When In5As2P2Sb (space group P1) (P1 order with 44% unlike pairs) is calculated with HSE06, the calculated band gap is 0.61 eV.

When TiVO4 (space group I-4m2) (+1.5% biaxial strain in the (001) plane) is calculated with r2SCAN, the strain normal to the (001) plane is -2.129 %.

We ran PBEsol on Zr₄ZnC₂Bi (space group P6̄m2) (+2% biaxial strain in the (10-10) plane, other dimensions held) and found that its calculated band gap is 0.00 eV.

When Al₆Si₅ (space group R3̄c) (at 15 GPa) is calculated with r2SCAN, the volume is 16.7 Å³ per atom.

When Ca₆LiNa₂N₃Se₃ (space group C2/m) (+3% biaxial strain in the (100) plane) is calculated with PBEsol, the calculated smallest direct gap is 0.727 eV.

When ordered Hg₀.₅Zn₀.₅Te (space group Pm) is calculated with TPSSh, the calculated smallest direct gap is 0.802 eV.

When AlNaSe₂ (space group I4̄2d) (+0.8% uniaxial strain along [110]) is calculated with PBEsol, the volume is 25.8 Å³ per atom. In experiments on unstrained AlNaSe2 (C2/c), the volume is 24.88 Å³/atom (diffraction).

We ran r2SCAN+D3(BJ) on WNb2S4Se2 (space group P3m1) (+4.5% biaxial strain in the (0001) plane) and found that its density of states within about 0.2 eV of the Fermi level is 0.702 states/eV per atom, its energy relative to the unstrained cell is 55.77 meV/atom and its mean in-plane stress, positive in tension is 9.263 GPa.